DFT results

HfN (I4/mmm) by PBE => volume 11.7 Å3/atom; vs experimental value: HfN (Fm-3m): volume 11.53 Å³/atom (diffraction)
Ga2TeSe (R-3m) by PBEsol => volume 22.1 Å3/atom
AlBNP (P-6m2) by PBE+D3(BJ) => volume 14.1 Å3/atom
Ni3Pd (Pmmm, #47) by MACE-MPA-0 (machine-learned potential) => volume 12.1 Å3/atom
bcc vanadium by PBE => volume 13.5 Å3/atom; vs experimental value: volume 13.86 Å³/atom (diffraction)
cubic scandium nitride by PBE => volume 11.5 Å3/atom; vs experimental value: volume 10.94 Å³/atom (diffraction)
cobalt antimony sulfide (CoSbS) (P213, #198) by PBE => volume 16.6 Å3/atom; vs experimental value: CoSbS (Pmn21): volume 17.15 Å³/atom (diffraction)
Ni2Pd (P-3m1, #164) by PBE => volume 12.6 Å3/atom
Zr2HfGeO8 (P2/m, #10) by PBEsol => volume 11.8 Å3/atom
Ag2NaSbS4 (I-42m, #121) by LDA => volume 23.7 Å3/atom
lanthanum copper oxysulfide (LaCuOS) (P-6m2, #187) by PBE+U+D3 => volume 20.4 Å3/atom; vs experimental value: LaCuOS (P4/nmm): volume 17.00 Å³/atom (diffraction)
B2AsSb (P-4m2, #115) by PET-OMat-S (machine-learned potential) => volume 16.2 Å3/atom